{"compound": "Hf2S6Zr", "space_group": "C2/m", "method": "PET-OMat-S+D3(BJ) (machine-learned potential)", "atomic volume [Å³/atom]": 21.6}
{"compound": "Ag", "space_group": "R-3m", "experiment": "Ag (Fm-3m): volume = 16.87 Å³/atom (diffraction)", "method": "SCC-DFTB (tight binding)", "atomic volume [Å³/atom]": 19.3}
{"compound": "Al2Ga5InP8", "space_group": "I-4", "method": "DFT (PBE)", "atomic volume [Å³/atom]": 21.9}
{"compound": "Cu3S2TaTe2", "space_group": "Cmm2", "method": "PET-OMat-S (machine-learned potential)", "atomic volume [Å³/atom]": 23.9}